Pb2TeCl2 (#164) by r2SCAN+rVV10 -> density 6.58 g/cm³, energy above competing phases 58 meV/atom, cohesive energy 3.28 eV/atom
SrCa3Pt (#65) by DFT-r2SCAN -> shear modulus 11 GPa, Young's modulus 29 GPa
InGeTe2 (#166) by r2SCAN+rVV10 -> magnetic moment 0.0 μB per atom
Li2BaMnV2O8 (#147), (0001)-oriented surface by r2SCAN+U -> adsorption energy of H2O on a metal or metalloid ion -0.97 eV, adsorption energy of NH3 on a metal or metalloid ion -0.70 eV, adsorption energy of H2O on a metal or metalloid ion less that of NH3 -0.27 eV
ZrMoSi (#62), (1 0 1)-oriented surface by DFT-r2SCAN -> surface energy 2.4 J/m²
Cd2Sn2As3P (#5), (1 0 1)-oriented surface by DFT-r2SCAN -> surface energy 0.6 J/m²
Co2AlSi2 (P-3m1), interstitial F by DFT-r2SCAN -> binding energy of one added F atom 0.52 eV, volume that one added F atom takes up 9.0 Å³, change of the cell's net moment with one F atom added 0.53 μB
Ti2TaMo2 (#139), (1 1 0)-oriented surface, slab: large by DFT-r2SCAN -> adsorption energy of N by r2SCAN -3.33 eV, adsorption energy of O by r2SCAN -2.99 eV, adsorption energy of N less that of O by r2SCAN -0.343 eV
Ga2TeSe2 (Cc), (010) surface by r2SCAN+rVV10 -> semilocal ionisation energy 5.00 eV, semilocal electron affinity 4.06 eV
CeIrZn2 (#63), (0 1 0)-oriented surface by DFT-r2SCAN -> work function 3.0 eV
Mo4N3 (#194), (10-11)-oriented surface by DFT-r2SCAN -> work function 4.8 eV
Sr2ReN3 (#64), non-spin-polarized by DFT-r2SCAN -> volume 17 Å³ per atom
W7Mo5 (#65), (1 1 1)-oriented surface by DFT-r2SCAN -> surface energy 3.7 J/m²
SrCa3O4 (#139) by DFT-HSE06 -> formation energy -2.9 eV per atom
Y-124 (Ba2YCu4O8) (#65) by DFT-r2SCAN -> volume 13 Å³ per atom; vs experiment: volume = 13.47 Å³/atom (diffraction)
Ca11Al14O32 (#5), (0 1 0)-oriented surface by DFT-r2SCAN (remark: may be polar) -> surface energy 1.4 J/m²